First-principles data

Crystal & Symmetry & Functional & Result & measured \\
\hline
orthorhombic Bi$_2$S$_{11}$ & #31 & DFT-r2SCAN & ΔE$_f$ -0.11 eV/atom & - \\
NaBiW2O8 & P2/c & DFT-HSE06 & theoretical minimum vertical gap between the valence and conduction bands 4.04 eV; theoretical SOC-corrected band gap 3.68 eV; crystal density 7.64 g/cm³; energy above the lowest-energy combination of other phases 6 meV per atom & NaBiW2O8 (alloy, I41/a): band gap = 3.6 eV (10 K, optical transmission) \\
orthorhombic O$_4$TiV$_2$ & #65 & r2SCAN linear response, Monte Carlo & Néel point calculated by the linear-response method 488 K & - \\
La3Ti4O12 & Pm & DFT-PBE & theoretical energy band gap 0.00 eV & - \\
LiH & P63/mmc & DFT-PBE & theoretical minimum vertical gap between the valence and conduction bands 3.07 eV & - \\
MnHfTa2O6 & P1 & DFT-PBE & crystal density 9.70 g/cm³; energy above the lowest-energy combination of other phases 397 meV per atom; cohesive energy 6.79 eV/atom; DOS at the Fermi level 0.09 per eV per atom & - \\
cubic CuInRh$_2$ & #225 & DFT-r2SCAN & ΔE$_f$ -0.21 eV/atom & - \\
monoclinic Cr$_3$Te$_4$ & - & DFT-PBE & mean atomic volume 24.8 Å^3/atom & - \\
rhombohedral MnTe$_2$ & #166 & r2SCAN+rVV10 & maximum magnetic moment on an individual atom 3.66 μ_B; saturation magnetization 0.42 T; magnitude of the spin polarization at the Fermi level 63 %; energy change from FM to the most stable non-FM ordering 13 meV per magnetic atom & MnTe2 (cubic, Pa-3): ordered moment = 5 μB (for Mn, 4.2 K) \\
Mn4Fe6C & Cmmm & DFT-r2SCAN & theoretical energy band gap 0.00 eV & - \\
tetragonal Ce$_{2}$BiN$_{2}$ & I4/mmm & DFT-r2SCAN & crystal density 7.93 g/cm³; energy above the lowest-energy combination of other phases -121 meV per atom; cohesive energy 5.44 eV/atom; DOS at the Fermi level 0.23 per eV per atom & - \\
cubic InNbRu$_2$ & #225 & DFT-r2SCAN & net magnetic moment μ 0.00 μ_B/atom & - \\